Simulation summary

BaGd4Si3O13 in P63 (site: Gd2) was studied in PBEsol ΔSCF, scaled to measurement, where its lowest Ce³⁺ 4f–5d absorption energy equals 3.84 eV and its emission energy Eem of the 5d → 4f transition of Ce³⁺ equals 3.44 eV.